LDA predicts that GeSi3 (R3m) (+2% biaxial strain in the (0001) plane) has an energy relative to the unstrained cell of 10.51 meV/atom and a mean in-plane stress, positive in tension of 4.062 GPa.

LDA predicts that a 2D form of VS2 has a net moment of 0.06 μB per atom.

PBEsol predicts that Sn3Ge6Si (R3m, #160) ((0001) in-plane biaxial strain of +0.5%) has a density of states within about 0.2 eV of the Fermi level of 0.053 states/eV per atom, an energy relative to the unstrained cell of 0.428 meV/atom and a mean in-plane stress, positive in tension of 0.661 GPa.

SevenNet-0 (machine-learned potential) gives WMoN2 (P-3m1, #164) a bulk modulus of 396 GPa.

PBEsol predicts that MoN (P63/mmc, #194) ((0001) in-plane biaxial strain of +0.8%) has a volume of 9.9 Å³ per atom. As measured, unstrained MoN (P63mc) has a volume of 10.01 Å³/atom (diffraction).

PBE predicts that TaNbCo4 (F-43m) (-0.8% uniaxial strain along [001]) has a computed band gap of 0.00 eV.

LDA predicts that Na2Ba6TaBiO12 (R-3, #148) (remark: doubtful) has a hole mass (harmonic mean over directions) of 3.500 m_e.

MACE-MPA-0 (machine-learned potential) predicts that L12 Fe3Pt (Pm-3m, #221) has an energy of formation of -0.07 eV per atom.

PBEsol predicts that MnPdNiGe (F-43m) has a net moment of 0.98 μB per atom.

revTPSS predicts that W2Co3Ag (R-3m, #166) has a computed band gap of 0.00 eV.

Tersoff (force field) gives SiGe (R-3m) (+1% biaxial strain in the (10-10) plane) a volume of 21.6 Å³ per atom.

PET-MAD-S 1.6+D3(BJ) (machine-learned potential) gives Si3As4 (P31c, #159) ((0001) in-plane biaxial strain of -1.2%) (remark: without LO-TO splitting) a top optical phonon of 442 cm⁻¹.